Relaxed structures from a DFT study of Ni on C's site in Si2CN4 (Aea2)

They can include metastable forms and reference structures, such as a clean host or a free molecule. Learned potentials proposed many of the starting structures, and made any amorphous part.

A periodic cell (C11N48NiSi24, charge -4), relaxed in HSE06:
84
Lattice="10.9346 0 0 5.4673 -6.963 -7.2743 5.4673 6.963 -7.2743" pbc="T T T"
C 16.374 0.031 -14.408
N 14.459 -0.868 -12.028
N 19.261 -1.176 -11.932
C 19.1 0.01 -11.949
C 13.963 0.214 -11.876
N 18.914 1.197 -11.901
N 13.545 1.322 -11.637
Si 7.59 -4.159 -9.737
Si 13.113 -4.137 -9.715
Si 15.838 -2.86 -9.745
Si 10.317 -2.842 -9.718
Si 11.452 2.831 -9.74
Si 16.88 2.813 -9.73
Si 8.702 4.134 -9.745
Si 14.19 4.186 -9.705
N 16.495 1.165 -9.568
N 10.619 -1.172 -9.457
C 10.873 -0.001 -9.524
C 16.378 -0.032 -9.495
N 11.115 1.177 -9.523
N 16.265 -1.22 -9.37
N 17.024 -3.875 -8.972
N 11.584 -3.735 -8.955
N 14.32 -3.164 -8.954
N 7.491 3.138 -9.04
N 12.956 3.209 -8.969
N 10.208 3.751 -8.988
N 15.697 3.815 -8.994
N 8.813 -3.205 -8.945
Si 5.931 -4.459 -7.262
Si 11.425 -4.108 -7.291
Si 8.643 -2.842 -7.276
Si 14.22 -2.832 -7.284
Si 7.645 2.792 -7.342
Si 13.121 2.856 -7.286
Si 10.343 4.158 -7.315
Si 15.99 4.249 -7.27
N 8.264 1.192 -7.216
N 10.793 5.808 -7.234
C 8.263 -0.002 -7.129
C 13.632 0.005 -7.075
N 13.393 1.182 -7.081
N 11.031 -5.739 -7.007
N 8.294 -1.2 -7.009
N 13.847 -1.176 -7.032
N 5.743 -6.032 -6.94
N 6.06 2.866 -6.723
N 11.592 3.239 -6.556
N 8.833 3.836 -6.609
N 14.358 3.788 -6.559
N 7.469 -3.809 -6.525
N 12.936 -3.747 -6.541
N 15.701 -3.233 -6.548
N 10.198 -3.146 -6.545
Ni 5.88 6.138 -6.497
N 6.651 4.917 -5.294
Si 6.107 3.245 -4.967
Si 8.318 4.478 -5.011
Si 7.63 -4.093 -4.858
Si 13.113 -4.125 -4.875
Si 10.374 -2.765 -4.873
Si 4.931 -2.726 -4.912
Si 11.344 2.932 -4.864
Si 14.162 4.126 -4.887
N 5.245 -1.109 -4.67
N 10.819 -1.146 -4.654
C 5.476 0.11 -4.668
C 10.915 0.056 -4.691
N 11.031 1.243 -4.696
N 5.698 1.273 -4.622
N 11.582 -3.763 -4.14
N 6.132 -3.7 -4.107
N 3.401 -3.155 -4.146
N 8.85 -3.066 -4.129
N 7.607 3.092 -4.082
N 12.893 3.222 -4.132
N 4.642 3.675 -4.057
N 10.158 3.858 -4.132
N 2.605 1.174 -2.353
C 2.723 -0.013 -2.275
N 2.867 -1.203 -2.177
N 8.343 -1.155 -2.148
C 8.154 0.029 -2.094
N 7.94 1.202 -1.988

A periodic cell (C11N48NiSi24, net moment 2 μB), relaxed in HSE06 with forces of up to 0.22 eV/Å left:
84
Lattice="10.9346 0 0 5.4673 -6.963 -7.2743 5.4673 6.963 -7.2743" pbc="T T T"
C 16.371 0.011 -14.33
Ni 10.246 -0.112 -13.581
N 19.754 -1.028 -12.223
C 19.202 0.044 -11.98
N 13.876 -1.168 -11.867
C 13.68 0.014 -11.882
N 18.749 1.126 -11.78
N 13.495 1.199 -11.831
Si 7.693 -4.103 -9.722
Si 13.17 -4.146 -9.697
Si 10.439 -2.83 -9.711
Si 15.891 -2.818 -9.703
Si 11.452 2.829 -9.713
Si 16.927 2.82 -9.715
Si 8.711 4.149 -9.703
Si 14.194 4.148 -9.693
N 10.77 -1.184 -9.509
N 16.276 -1.19 -9.468
C 10.93 0.005 -9.511
C 16.414 0 -9.504
N 11.075 1.195 -9.476
N 16.559 1.189 -9.495
N 12.966 3.179 -8.961
N 15.703 3.745 -8.958
N 10.231 3.794 -8.954
N 11.658 -3.772 -8.94
N 17.123 -3.764 -8.948
N 8.928 -3.186 -8.949
N 14.382 -3.176 -8.946
N 7.501 3.175 -8.95
Si 5.965 -4.099 -7.264
Si 11.471 -4.143 -7.27
Si 8.738 -2.837 -7.276
Si 14.192 -2.812 -7.274
Si 7.707 2.756 -7.288
Si 13.126 2.797 -7.293
Si 15.934 4 -7.275
Si 10.393 4.154 -7.28
C 8.287 -0.027 -7.089
C 13.571 -0.031 -7.073
N 8.272 1.17 -7.129
N 13.456 1.161 -7.058
N 11.047 -5.761 -7.032
N 8.312 -1.224 -7.006
N 13.667 -1.225 -7.038
N 10.763 5.784 -7.024
N 16.087 -5.517 -6.869
N 5.642 5.498 -6.835
N 7.519 -3.817 -6.542
N 13.006 -3.839 -6.523
N 10.262 -3.154 -6.526
N 15.737 -3.015 -6.53
N 6.158 2.919 -6.535
N 11.627 3.2 -6.534
N 14.388 3.693 -6.542
N 8.876 3.787 -6.533
Si 7.665 -4.142 -4.856
Si 10.388 -2.763 -4.853
Si 11.495 2.876 -4.853
Si 8.735 4.162 -4.86
Si 14.283 4.167 -4.907
Si 13.097 -4.142 -4.842
Si 4.919 -2.802 -4.832
Si 6.04 2.744 -4.827
N 10.723 -1.118 -4.621
C 10.988 0.053 -4.617
N 11.261 1.222 -4.569
N 5.185 -1.183 -4.458
C 5.463 -0.02 -4.466
N 5.736 1.144 -4.402
N 6.154 -3.76 -4.108
N 11.61 -3.726 -4.101
N 3.419 -3.248 -4.095
N 8.877 -3.149 -4.108
N 7.537 3.19 -4.097
N 12.985 3.37 -4.099
N 4.812 3.74 -4.111
N 10.245 3.788 -4.104
C 2.725 0.015 -2.292
N 2.601 1.21 -2.332
N 2.855 -1.177 -2.227
C 8.228 0.001 -2.181
N 8.069 1.188 -2.192
N 8.379 -1.189 -2.118

A periodic cell (C11N48NiSi24, net moment 4 μB), relaxed in HSE06:
84
Lattice="10.9346 0 0 5.4673 -6.963 -7.2743 5.4673 6.963 -7.2743" pbc="T T T"
C 16.363 0.02 -14.325
Ni 10.456 -0.228 -13.436
N 19.782 -1.017 -12.187
C 19.228 0.061 -11.981
N 13.845 -1.167 -11.853
C 13.67 0.02 -11.873
N 18.775 1.145 -11.803
N 13.491 1.206 -11.834
Si 13.155 -4.154 -9.696
Si 7.68 -4.11 -9.714
Si 10.424 -2.823 -9.711
Si 15.881 -2.845 -9.692
Si 11.429 2.843 -9.719
Si 16.925 2.789 -9.729
Si 14.183 4.134 -9.703
Si 8.692 4.154 -9.706
N 10.77 -1.179 -9.503
N 16.295 -1.227 -9.45
C 10.918 0.013 -9.515
C 16.448 -0.04 -9.509
N 16.615 1.144 -9.525
N 11.057 1.203 -9.495
N 8.91 -3.173 -8.951
N 7.487 3.175 -8.954
N 12.937 3.197 -8.964
N 15.663 3.657 -8.974
N 10.209 3.797 -8.953
N 11.641 -3.774 -8.946
N 17.095 -3.817 -8.938
N 14.362 -3.179 -8.947
Si 11.459 -4.136 -7.274
Si 8.733 -2.817 -7.278
Si 14.175 -2.788 -7.282
Si 7.698 2.777 -7.286
Si 13.113 2.819 -7.298
Si 15.93 3.968 -7.309
Si 10.376 4.164 -7.281
Si 5.967 -4.102 -7.231
C 8.282 -0.007 -7.084
C 13.56 -0.008 -7.082
N 8.261 1.191 -7.115
N 13.451 1.183 -7.072
N 5.723 5.476 -7.138
N 11.044 -5.753 -7.022
N 8.316 -1.203 -7.009
N 13.646 -1.204 -7.047
N 10.751 5.794 -7.025
N 5.418 -5.581 -6.628
N 15.713 -3.012 -6.551
N 7.521 -3.789 -6.534
N 12.993 -3.822 -6.533
N 10.257 -3.142 -6.531
N 6.154 2.93 -6.522
N 11.615 3.217 -6.534
N 14.38 3.712 -6.548
N 8.866 3.802 -6.524
Si 7.652 -4.13 -4.855
Si 13.089 -4.134 -4.854
Si 10.378 -2.76 -4.855
Si 11.492 2.877 -4.856
Si 14.274 4.174 -4.907
Si 4.899 -2.801 -4.849
Si 6.031 2.743 -4.823
Si 8.728 4.161 -4.848
N 10.718 -1.117 -4.611
C 10.988 0.052 -4.615
N 11.266 1.22 -4.577
N 5.158 -1.178 -4.476
C 5.443 -0.018 -4.476
N 5.722 1.145 -4.402
N 6.145 -3.733 -4.108
N 11.597 -3.734 -4.112
N 3.404 -3.242 -4.098
N 8.866 -3.144 -4.115
N 7.528 3.184 -4.093
N 12.975 3.381 -4.092
N 4.807 3.749 -4.114
N 10.237 3.775 -4.098
C 2.726 0.019 -2.294
N 2.623 1.215 -2.333
N 2.845 -1.174 -2.237
C 8.246 -0.004 -2.168
N 8.073 1.183 -2.168
N 8.42 -1.19 -2.113

A periodic cell (C11N48NiSi24, charge -1, net moment 3 μB), relaxed in HSE06 with forces of up to 0.14 eV/Å left:
84
Lattice="10.9346 0 0 5.4673 -6.963 -7.2743 5.4673 6.963 -7.2743" pbc="T T T"
C 16.382 0.041 -14.335
Ni 11.004 -0.276 -13.711
N 13.76 -1.129 -11.881
C 13.686 0.071 -11.909
N 13.588 1.266 -11.898
C 19.028 -0.035 -11.816
N 18.885 1.164 -11.817
N 19.138 -1.225 -11.742
Si 7.728 -4.045 -9.773
Si 11.428 2.816 -9.752
Si 13.189 -4.157 -9.704
Si 10.464 -2.837 -9.737
Si 15.901 -2.748 -9.703
Si 16.941 2.892 -9.689
Si 14.169 4.129 -9.653
Si 8.741 4.21 -9.732
C 10.907 0.004 -9.6
N 10.92 1.205 -9.625
N 10.888 -1.195 -9.545
N 16.127 -1.094 -9.414
C 16.379 0.077 -9.443
N 16.614 1.253 -9.416
N 17.167 -3.653 -8.974
N 14.406 -3.2 -8.953
N 8.959 -3.131 -8.955
N 12.952 3.082 -8.982
N 7.515 3.273 -8.956
N 10.249 3.823 -8.973
N 11.682 -3.78 -8.941
N 15.7 3.81 -8.906
Si 6.091 -4.086 -7.308
Si 11.483 -4.124 -7.267
Si 14.236 -2.886 -7.272
Si 8.808 -2.739 -7.294
N 12.884 0.887 -7.282
Si 12.979 2.582 -7.321
Si 7.72 2.864 -7.298
Si 10.406 4.186 -7.294
Si 15.735 3.868 -7.175
N 5.869 -5.727 -7.066
N 8.454 -1.106 -7.056
C 13.388 -0.19 -7.135
C 8.363 0.087 -7.117
N 8.288 1.281 -7.133
N 10.826 5.81 -7.056
N 10.993 -5.725 -7.015
N 13.859 -1.275 -6.949
N 13.013 -3.853 -6.523
N 7.575 -3.648 -6.524
N 15.757 -3.179 -6.546
N 10.311 -3.093 -6.517
N 6.198 3.041 -6.537
N 11.566 3.184 -6.536
N 14.309 3.181 -6.508
N 8.877 3.895 -6.537
N 15.516 5.246 -6.224
Si 14.365 4.237 -5.059
Si 7.712 -4.065 -4.867
Si 4.941 -2.825 -4.879
Si 8.75 4.214 -4.851
Si 13.138 -4.172 -4.833
Si 10.428 -2.729 -4.832
Si 6.067 2.769 -4.835
Si 11.517 2.914 -4.833
N 5.25 -1.194 -4.604
N 10.782 -1.097 -4.571
C 5.542 -0.034 -4.596
C 10.936 0.097 -4.575
N 5.847 1.121 -4.532
N 11.082 1.285 -4.527
N 13.038 3.261 -4.152
N 6.187 -3.744 -4.13
N 11.637 -3.712 -4.089
N 3.441 -3.205 -4.113
N 8.913 -3.111 -4.074
N 7.576 3.196 -4.101
N 4.81 3.666 -4.085
N 10.278 3.903 -4.114
N 2.927 -1.113 -2.259
C 2.77 0.082 -2.268
C 8.171 -0.029 -2.159
N 8.079 1.166 -2.186
N 2.619 1.268 -2.231
N 8.245 -1.227 -2.086

A periodic cell (C11N48NiSi24, charge +1, net moment 1 μB), relaxed in HSE06 with forces of up to 0.12 eV/Å left:
84
Lattice="10.9346 0 0 5.4673 -6.963 -7.2743 5.4673 6.963 -7.2743" pbc="T T T"
C 16.401 -0.006 -14.328
N 13.807 -1.2 -11.884
C 13.652 -0.013 -11.917
C 19.115 -0.028 -11.867
N 13.486 1.175 -11.921
N 18.985 1.164 -11.87
N 19.236 -1.223 -11.808
Si 13.146 -4.157 -9.687
Si 7.613 -4.146 -9.666
Si 10.406 -2.84 -9.691
Si 15.822 -2.746 -9.716
Si 11.478 2.787 -9.693
Si 16.957 2.825 -9.702
Si 8.771 4.106 -9.704
Si 14.197 4.142 -9.695
N 16.06 -1.101 -9.493
C 16.39 0.046 -9.468
N 10.657 -1.195 -9.407
C 10.912 -0.023 -9.444
N 11.159 1.151 -9.429
N 16.713 1.196 -9.39
N 11.637 -3.779 -8.941
N 17.097 -3.604 -8.943
N 8.918 -3.316 -8.938
N 14.351 -3.182 -8.935
N 12.976 3.19 -8.939
N 7.504 3.276 -8.923
N 15.701 3.729 -8.946
N 10.254 3.753 -8.936
N 16.249 -5.586 -7.311
Si 11.474 -4.155 -7.27
Si 5.972 -3.964 -7.276
Si 8.741 -2.846 -7.282
Si 14.164 -2.78 -7.268
Si 7.692 2.798 -7.272
Si 13.147 2.834 -7.266
Si 15.882 4.047 -7.275
Si 10.417 4.134 -7.26
N 5.565 5.7 -7.209
N 8.361 -1.211 -7.108
C 8.225 -0.02 -7.125
N 8.089 1.171 -7.105
N 11.102 -5.784 -7.02
N 13.715 -1.17 -7.04
C 13.637 0.026 -7.044
N 13.556 1.222 -6.994
N 10.746 5.772 -7.048
N 7.496 -3.769 -6.512
N 12.986 -3.792 -6.519
N 10.245 -3.196 -6.521
N 15.695 -3.047 -6.495
N 6.171 3.122 -6.507
N 11.641 3.186 -6.503
N 8.899 3.768 -6.519
N 14.369 3.816 -6.51
Si 13.14 -4.171 -4.854
Si 7.667 -4.15 -4.842
Si 4.939 -2.794 -4.808
Si 10.405 -2.832 -4.849
Si 6.01 2.8 -4.821
Si 11.461 2.796 -4.838
Si 8.733 4.138 -4.848
Si 14.195 4.13 -4.82
N 10.771 -1.203 -4.576
C 10.908 -0.013 -4.619
N 11.048 1.178 -4.598
N 5.311 -1.189 -4.453
C 5.466 -0.002 -4.527
N 5.609 1.187 -4.532
N 6.148 -3.805 -4.098
N 11.63 -3.792 -4.099
N 3.419 -3.194 -4.092
N 8.89 -3.19 -4.094
N 13.005 3.086 -4.081
N 7.525 3.167 -4.091
N 4.789 3.786 -4.098
N 10.254 3.792 -4.101
N 3.026 -1.125 -2.248
C 2.645 -0.009 -2.16
C 8.231 -0.005 -2.172
N 8.02 1.172 -2.17
N 8.444 -1.186 -2.13
N 2.102 1.086 -1.908
Ni 0.897 0.065 -0.636

A periodic cell (C11N48NiSi24, charge +1, net moment 5 μB), relaxed in HSE06 with forces of up to 0.11 eV/Å left:
84
Lattice="10.9346 0 0 5.4673 -6.963 -7.2743 5.4673 6.963 -7.2743" pbc="T T T"
C 16.378 0.018 -14.316
Ni 10.193 -0.017 -13.297
N 19.708 -1.027 -12.184
N 13.835 -1.177 -11.868
C 13.675 0.011 -11.886
C 19.158 0.054 -11.944
N 13.504 1.198 -11.85
N 18.764 1.159 -11.769
Si 13.164 -4.162 -9.701
Si 7.703 -4.107 -9.725
Si 10.442 -2.822 -9.709
Si 15.886 -2.835 -9.708
Si 11.437 2.827 -9.717
Si 16.938 2.792 -9.736
Si 14.183 4.134 -9.706
Si 8.709 4.166 -9.707
N 10.807 -1.186 -9.495
N 16.303 -1.22 -9.45
C 10.93 0.007 -9.496
C 16.444 -0.031 -9.505
N 11.037 1.201 -9.471
N 16.605 1.156 -9.517
N 11.65 -3.787 -8.951
N 17.113 -3.806 -8.958
N 8.923 -3.163 -8.957
N 14.377 -3.189 -8.952
N 7.497 3.186 -8.96
N 12.952 3.177 -8.969
N 15.684 3.677 -8.975
N 10.228 3.809 -8.965
Si 6.027 -4.064 -7.273
Si 11.463 -4.144 -7.278
Si 8.76 -2.802 -7.284
Si 14.19 -2.823 -7.286
Si 7.722 2.788 -7.298
Si 13.094 2.78 -7.305
Si 15.879 3.902 -7.31
Si 10.397 4.168 -7.29
C 8.267 -0.003 -7.073
C 13.602 -0.036 -7.067
N 8.216 1.193 -7.091
N 13.455 1.152 -7.08
N 11.035 -5.753 -7.005
N 8.323 -1.198 -7.009
N 13.739 -1.225 -7.003
N 5.289 5.575 -6.972
N 10.793 5.788 -7.018
N 5.534 -5.668 -6.816
N 7.547 -3.78 -6.537
N 13.003 -3.842 -6.533
N 10.276 -3.132 -6.532
N 15.718 -3.122 -6.534
N 6.187 3.028 -6.531
N 11.612 3.194 -6.537
N 14.365 3.679 -6.538
N 8.882 3.814 -6.537
Si 7.673 -4.138 -4.856
Si 10.378 -2.749 -4.857
Si 11.493 2.866 -4.856
Si 8.735 4.156 -4.857
Si 14.267 4.154 -4.895
Si 13.088 -4.102 -4.848
Si 4.925 -2.813 -4.846
Si 6.036 2.765 -4.831
N 10.698 -1.111 -4.593
C 10.983 0.054 -4.6
N 11.28 1.217 -4.556
N 5.242 -1.194 -4.532
C 5.467 -0.019 -4.544
N 5.686 1.157 -4.497
N 6.146 -3.788 -4.121
N 11.602 -3.714 -4.111
N 3.418 -3.225 -4.102
N 8.871 -3.146 -4.113
N 7.536 3.173 -4.101
N 12.977 3.37 -4.095
N 4.813 3.766 -4.117
N 10.243 3.779 -4.108
C 2.74 0.026 -2.284
N 2.646 1.222 -2.322
N 2.838 -1.169 -2.212
C 8.241 -0.013 -2.165
N 8.078 1.175 -2.167
N 8.41 -1.2 -2.097

A periodic cell (C11N48NiSi24, charge -4), relaxed in HSE06 with forces of up to 0.10 eV/Å left:
84
Lattice="10.9346 0 0 5.4673 -6.963 -7.2743 5.4673 6.963 -7.2743" pbc="T T T"
C 16.44 0.046 -14.316
Ni 20.807 -0.139 -13.562
Si 19.834 -2.376 -12.063
C 19.631 0.108 -12.089
N 13.924 -1.124 -11.896
C 13.702 0.058 -11.894
N 13.506 1.238 -11.821
N 19.113 1.279 -11.819
N 19.386 -0.937 -11.311
Si 11.418 2.843 -9.798
Si 13.21 -4.154 -9.697
Si 7.768 -4.001 -9.749
Si 15.976 -2.8 -9.689
Si 10.499 -2.74 -9.665
N 10.847 1.244 -9.749
Si 16.96 2.891 -9.701
Si 14.178 4.082 -9.671
Si 8.756 4.253 -9.708
C 10.878 0.057 -9.583
C 16.464 0.043 -9.484
N 16.666 1.226 -9.478
N 10.943 -1.125 -9.356
N 16.228 -1.135 -9.434
N 17.195 -3.747 -8.955
N 14.449 -3.215 -8.967
N 12.942 3.031 -9.035
N 10.274 3.844 -8.963
N 11.709 -3.746 -8.926
N 8.99 -3.107 -8.913
N 7.533 3.301 -8.942
N 15.698 3.784 -8.924
N 12.449 0.724 -7.434
Si 13.051 2.36 -7.404
Si 5.974 -4.314 -7.251
Si 8.763 -2.764 -7.255
Si 14.266 -2.836 -7.291
C 13.158 -0.242 -7.277
Si 7.687 2.919 -7.273
Si 10.492 4.166 -7.285
Si 11.521 -4.088 -7.247
N 13.847 -1.203 -7.084
C 8.255 0.076 -7.074
N 8.108 1.267 -7.097
Si 15.513 3.615 -7.148
N 11.074 -5.72 -7.023
N 8.405 -1.114 -6.992
N 10.837 5.816 -7.029
N 5.509 -5.816 -6.906
N 14.562 2.298 -6.797
N 15.782 -3.069 -6.561
N 11.712 3.201 -6.563
N 7.561 -3.746 -6.547
N 13.02 -3.738 -6.52
N 10.302 -3.097 -6.508
N 6.208 3.251 -6.49
N 8.961 3.832 -6.524
N 14.797 4.949 -6.395
Si 7.681 -4.091 -4.886
Si 4.952 -2.712 -4.904
Si 11.651 2.945 -4.866
Si 13.238 -4.161 -4.832
Si 10.447 -2.733 -4.825
Si 6.066 2.917 -4.818
Si 8.828 4.198 -4.844
N 5.311 -1.072 -4.638
N 10.744 -1.062 -4.598
C 5.543 0.103 -4.602
C 11.037 0.109 -4.6
N 11.322 1.274 -4.554
N 5.805 1.266 -4.492
N 11.684 -3.673 -4.092
N 6.187 -3.641 -4.144
N 8.925 -3.149 -4.104
N 3.448 -3.027 -4.109
N 7.615 3.235 -4.088
N 13.121 3.395 -4.132
N 10.35 3.842 -4.117
N 4.887 3.859 -4.032
N 2.744 1.309 -2.318
N 8.229 -1.246 -2.208
C 8.154 -0.049 -2.217
C 2.837 0.121 -2.234
N 8.037 1.15 -2.224
N 2.959 -1.074 -2.12

A periodic cell (C11N48NiSi24, charge +2), relaxed in DD-RSH-CAM with forces of up to 0.13 eV/Å left:
84
Lattice="10.9346 0 0 5.4673 -6.963 -7.2743 5.4673 6.963 -7.2743" pbc="T T T"
C 16.409 -0.013 -14.329
N 13.873 -1.174 -11.871
C 13.674 -0.001 -11.913
C 19.112 -0.034 -11.871
N 18.931 1.144 -11.853
N 13.464 1.172 -11.929
N 19.293 -1.213 -11.848
Si 7.684 -4.263 -9.675
Si 15.824 -2.742 -9.695
Si 16.974 2.829 -9.689
Si 14.135 4.232 -9.698
Si 13.144 -4.083 -9.635
Si 10.389 -2.837 -9.641
Si 11.511 2.759 -9.641
Si 8.788 4.04 -9.64
N 10.62 -1.189 -9.399
N 16.317 -1.145 -9.404
C 10.927 -0.037 -9.43
C 16.384 0.051 -9.417
N 11.228 1.116 -9.423
N 16.45 1.249 -9.378
N 15.766 3.982 -8.954
N 17.043 -3.854 -8.935
N 11.639 -3.733 -8.881
N 8.891 -3.343 -8.886
N 14.359 -3.099 -8.892
N 7.512 3.177 -8.885
N 13.016 3.212 -8.893
N 10.268 3.676 -8.877
N 16.368 -5.083 -8.209
N 16.348 5.253 -8.222
Si 11.483 -4.165 -7.227
Si 5.97 -3.913 -7.162
Si 8.752 -2.853 -7.234
Si 14.173 -2.757 -7.208
Si 7.697 2.774 -7.213
Si 13.154 2.841 -7.221
Si 15.909 4.027 -7.18
Si 10.422 4.134 -7.227
N 8.388 -1.219 -7.088
C 8.208 -0.041 -7.076
N 10.73 5.777 -7.053
N 11.141 -5.801 -7.027
N 13.789 -1.142 -6.969
C 13.652 0.04 -6.997
N 8.021 1.135 -7.031
N 13.514 1.222 -6.976
N 12.993 -3.771 -6.476
N 7.488 -3.741 -6.454
N 10.242 -3.227 -6.472
N 11.663 3.223 -6.458
N 8.913 3.738 -6.477
N 14.4 3.778 -6.456
N 15.692 -3.053 -6.404
N 6.19 3.143 -6.423
Si 7.679 -4.151 -4.791
Si 13.155 -4.178 -4.818
Si 10.413 -2.824 -4.817
Si 11.462 2.807 -4.811
Si 14.204 4.125 -4.776
Si 8.736 4.153 -4.821
Si 4.945 -2.781 -4.72
Si 6.018 2.794 -4.744
N 10.748 -1.183 -4.577
C 10.906 -0.002 -4.621
N 11.065 1.181 -4.582
C 5.481 0 -4.474
N 5.668 1.175 -4.482
N 5.283 -1.172 -4.407
N 11.655 -3.759 -4.063
N 10.247 3.787 -4.061
N 6.181 -3.774 -4.03
N 3.446 -3.254 -4.026
N 8.912 -3.208 -4.047
N 12.989 3.122 -4.044
N 7.52 3.226 -4.033
N 4.777 3.759 -4.037
N 3.102 -1.22 -2.184
N 8.312 -1.119 -2.243
C 2.73 -0.114 -2.194
C 8.144 0.064 -2.21
N 2.165 0.977 -2.1
N 7.994 1.238 -2.138
Ni 11.33 0.117 -1.325

A periodic cell (C11N48NiSi24, charge +2, net moment 2 μB), relaxed in DD-RSH-CAM with forces of up to 0.17 eV/Å left:
84
Lattice="10.9346 0 0 5.4673 -6.963 -7.2743 5.4673 6.963 -7.2743" pbc="T T T"
C 16.409 -0.012 -14.328
N 13.869 -1.173 -11.873
C 13.671 0 -11.914
C 19.117 -0.029 -11.872
N 18.933 1.147 -11.855
N 13.462 1.173 -11.929
N 19.301 -1.208 -11.85
Si 7.691 -4.254 -9.673
Si 15.826 -2.742 -9.691
Si 16.978 2.825 -9.691
Si 14.131 4.226 -9.698
Si 13.149 -4.083 -9.633
Si 10.393 -2.834 -9.643
Si 11.508 2.761 -9.641
Si 8.787 4.045 -9.639
N 10.624 -1.187 -9.398
N 16.321 -1.146 -9.41
C 10.932 -0.036 -9.43
C 16.389 0.05 -9.42
N 11.235 1.117 -9.424
N 16.454 1.247 -9.378
N 15.757 3.96 -8.956
N 17.049 -3.845 -8.933
N 11.641 -3.736 -8.884
N 8.897 -3.334 -8.887
N 14.358 -3.094 -8.892
N 7.511 3.178 -8.885
N 13.01 3.214 -8.889
N 10.265 3.674 -8.873
N 16.36 -5.067 -8.203
N 16.34 5.219 -8.22
Si 11.485 -4.164 -7.229
Si 5.967 -3.903 -7.159
Si 8.752 -2.853 -7.235
Si 14.172 -2.756 -7.208
Si 7.697 2.773 -7.214
Si 13.147 2.838 -7.217
Si 15.901 4.003 -7.176
Si 10.416 4.134 -7.224
N 8.393 -1.218 -7.086
C 8.212 -0.04 -7.074
N 10.73 5.778 -7.05
N 11.141 -5.8 -7.027
N 13.778 -1.144 -6.966
C 13.643 0.038 -6.995
N 8.025 1.136 -7.03
N 13.506 1.22 -6.975
N 12.994 -3.774 -6.477
N 10.244 -3.225 -6.471
N 11.655 3.217 -6.456
N 8.907 3.742 -6.475
N 14.393 3.771 -6.45
N 7.488 -3.738 -6.45
N 15.69 -3.041 -6.399
N 6.189 3.13 -6.42
Si 13.158 -4.174 -4.819
Si 7.677 -4.15 -4.789
Si 10.415 -2.827 -4.816
Si 11.46 2.814 -4.806
Si 14.201 4.128 -4.774
Si 8.733 4.153 -4.819
Si 4.946 -2.779 -4.716
Si 6.018 2.791 -4.739
N 10.749 -1.182 -4.558
C 10.907 0 -4.612
N 11.066 1.183 -4.564
C 5.483 0 -4.463
N 5.671 1.174 -4.468
N 5.288 -1.172 -4.398
N 11.655 -3.765 -4.065
N 10.245 3.792 -4.058
N 6.178 -3.779 -4.031
N 3.445 -3.25 -4.026
N 8.914 -3.21 -4.047
N 12.985 3.133 -4.041
N 7.519 3.225 -4.03
N 4.774 3.756 -4.036
N 8.319 -1.12 -2.251
N 3.116 -1.216 -2.19
C 2.751 -0.104 -2.211
C 8.148 0.063 -2.211
N 2.203 0.992 -2.142
N 8.01 1.238 -2.134
Ni 11.267 0.09 -1.413

A periodic cell (C11N48NiSi24, charge +1, net moment 3 μB), relaxed in DD-RSH-CAM:
84
Lattice="10.9346 0 0 5.4673 -6.963 -7.2743 5.4673 6.963 -7.2743" pbc="T T T"
C 16.392 0.014 -14.349
Ni 10.395 -0.019 -13.08
N 19.714 -1.044 -12.171
C 19.157 0.04 -11.976
N 13.84 -1.162 -11.904
C 13.668 0.019 -11.919
N 13.458 1.193 -11.898
N 18.8 1.151 -11.842
Si 13.169 -4.162 -9.691
Si 7.691 -4.109 -9.698
Si 10.444 -2.821 -9.705
Si 15.882 -2.833 -9.696
Si 11.438 2.846 -9.717
Si 16.951 2.778 -9.732
Si 14.186 4.135 -9.699
Si 8.708 4.166 -9.699
N 10.776 -1.168 -9.547
N 16.225 -1.196 -9.489
C 10.934 0.015 -9.538
C 16.439 -0.028 -9.525
N 16.666 1.141 -9.528
N 11.078 1.197 -9.535
N 8.941 -3.191 -8.95
N 12.937 3.213 -8.95
N 15.676 3.631 -8.961
N 11.663 -3.761 -8.94
N 17.13 -3.742 -8.934
N 14.387 -3.214 -8.935
N 7.488 3.208 -8.94
N 10.212 3.783 -8.943
Si 11.477 -4.144 -7.273
Si 8.768 -2.811 -7.283
Si 14.195 -2.803 -7.28
Si 7.73 2.777 -7.291
Si 13.07 2.784 -7.298
Si 15.86 3.791 -7.302
Si 10.386 4.171 -7.278
Si 5.998 -4.049 -7.248
N 8.422 -1.181 -7.067
N 13.725 -1.201 -7.074
C 8.308 -0.001 -7.111
C 13.567 -0.024 -7.116
N 8.209 1.186 -7.119
N 13.394 1.154 -7.121
N 11.108 -5.772 -7.05
N 10.751 5.799 -7.048
N 5.309 5.456 -6.895
N 5.381 -5.538 -6.804
N 12.996 -3.797 -6.52
N 7.532 -3.727 -6.527
N 10.266 -3.18 -6.518
N 15.713 -3.05 -6.517
N 6.195 2.997 -6.509
N 11.611 3.224 -6.516
N 14.362 3.639 -6.515
N 8.88 3.798 -6.519
Si 7.664 -4.121 -4.863
Si 13.101 -4.099 -4.851
Si 10.39 -2.771 -4.854
Si 14.255 4.13 -4.876
Si 4.92 -2.787 -4.834
Si 6.044 2.755 -4.807
Si 11.478 2.853 -4.846
Si 8.739 4.161 -4.845
N 10.715 -1.128 -4.627
C 10.974 0.036 -4.635
N 11.241 1.2 -4.602
N 5.194 -1.165 -4.496
C 5.451 -0.007 -4.516
N 5.699 1.157 -4.476
N 6.159 -3.734 -4.103
N 11.619 -3.725 -4.098
N 3.425 -3.238 -4.086
N 8.89 -3.175 -4.096
N 7.53 3.2 -4.083
N 12.973 3.334 -4.082
N 4.812 3.761 -4.114
N 10.238 3.769 -4.092
C 2.72 0.022 -2.273
N 2.573 1.205 -2.285
N 2.862 -1.164 -2.224
C 8.262 -0.012 -2.189
N 8.038 1.157 -2.214
N 8.49 -1.184 -2.112
